Simulation summary

We ran PBEsol on CaCdO2 [R-3m] and found that its incompressibility is 129 GPa.
When Sr₂Bi₂O₇ [Imma] is calculated with PBEsol, the incompressibility is 113 GPa.
When ZnCdBr₄ [P222₁] is calculated with PET-MAD-S 1.6 (machine-learned potential), the incompressibility is 9 GPa.
We ran PET-OMAD-S (machine-learned potential) on In₃As₂N [I4̄m2] and found that its incompressibility is 71 GPa.
We ran PBEsol on Cd₂Mg₃ZnTe₆ [P1] and found that its incompressibility is 40 GPa.
We ran HSE06 on Cs₂InScS₄ [P3̄m1] and found that its incompressibility is 48 GPa.
We ran HSE06 on YPt₂Pd [P4/mmm] and found that its incompressibility is 166 GPa.
We ran PBEsol on Ta₄CO [C2/m] and found that its incompressibility is 265 GPa.
When WPtGe [P4/nmm] is calculated with PET-OMat-S (machine-learned potential), the incompressibility is 101 GPa.
We ran SOGGA on CaNiC [P4₂/mmc] and found that its incompressibility is 103 GPa.
We ran HSE06 on Ta₃Pt [Pm3̄n] and found that its incompressibility is 245 GPa.
In experiments on TaB2 (AlB2-type hexagonal, P6/mmm), the bulk modulus is 336.3 GPa (powder, equation of state from high-pressure X-ray diffraction). We ran MACE-MPA-0 (machine-learned potential) on TaB2 [Pmmn] and found that its incompressibility is 234 GPa.
We ran PET-OMat-S (machine-learned potential) on CdPb₃Se₄ [Pm3̄m] and found that its incompressibility is 48 GPa.
When Al₂STe₂ [Imm2] is calculated with PBEsol, the incompressibility is 25 GPa.
We ran r²SCAN on Mo2Co5NiAl4 [I4/mmm] and found that its incompressibility is 220 GPa.
When IrPtAl₂ [Cmmm] is calculated with HSE06, the incompressibility is 229 GPa.
When CuZnHgBS₄ [I4̄] is calculated with HSEsol, the incompressibility is 94 GPa.
When YGaSi₂ [P4/mmm] is calculated with MACE-MPA-0 (machine-learned potential), the incompressibility is 86 GPa.
We ran PBEsol on Al₃P₂As [P4̄m2] and found that its incompressibility is 82 GPa.
When Cs₃KAg₂P₂ [Pm] is calculated with PET-OMat-S+D3(BJ) (machine-learned potential), the incompressibility is 17 GPa.
When Rb₄Pt₂S₂TeSe [Cm] is calculated with r²SCAN, the incompressibility is 32 GPa.
We ran PET-OMat-S (machine-learned potential) on ZrAgSn [F4̄3m] and found that its incompressibility is 92 GPa.
When Si₂TeS₃ [C2] is calculated with PET-OMAD-S (machine-learned potential), the incompressibility is 24 GPa.
We ran PET-MAD-S 1.6 (machine-learned potential) on Ga₅As₄Sb [I4̄m2] and found that its incompressibility is 60 GPa.
When CdZn₃STe₃ [Amm2] is calculated with Stillinger-Weber (force field), the incompressibility is 59 GPa.
When V₄GaPb [P4/mmm] is calculated with HSE06, the incompressibility is 162 GPa.
We ran PBEsol on Li2InBS4 [I-4] and found that its incompressibility is 51 GPa.
When CsBeAs [P6₃/mmc] is calculated with vdW-DF3-opt1, the incompressibility is 40 GPa.
We ran PBEsol on MgZn₂C₃N₆ [C2/m] and found that its incompressibility is 115 GPa.
We ran PBEsol on RhSi₂ [Fm3̄m] and found that its incompressibility is 173 GPa.
We ran PBEsol on ScRuCoIn [F-43m] and found that its incompressibility is 160 GPa.
When Au₂HgGeTe₄ [I4̄2m] is calculated with PBEsol, the incompressibility is 53 GPa.